Simulation summary

## α-Bi
DFT-PBE results
remark: without LO-TO splitting
top optical phonon: 101 cm-1
expt.: highest zone-centre phonon = 90 cm⁻¹ (rhombohedral, single crystal, 300 K, Raman scattering)

## hexagonal gallium aluminum nitride (Ga<sub>2</sub>AlN<sub>3</sub>) [P6<sub>3</sub>mc]
DFT-PBE results
remark: without LO-TO splitting
top optical phonon: 785 cm-1

## trigonal ordered Si<sub>0.5</sub>Sn<sub>0.5</sub> [P-3m1]
DFT (LDA) results
remark: without LO-TO splitting
top optical phonon: 394 cm-1

## cubic Ca1 O4 S1 [F-43m], +2% uniaxial strain along [111]
RPBE results
remark: without LO-TO splitting
top optical phonon: 1054 cm-1
expt.: unstrained Ca1 O4 S1 (Cmcm): highest zone-centre phonon = 1160 cm⁻¹ (Raman)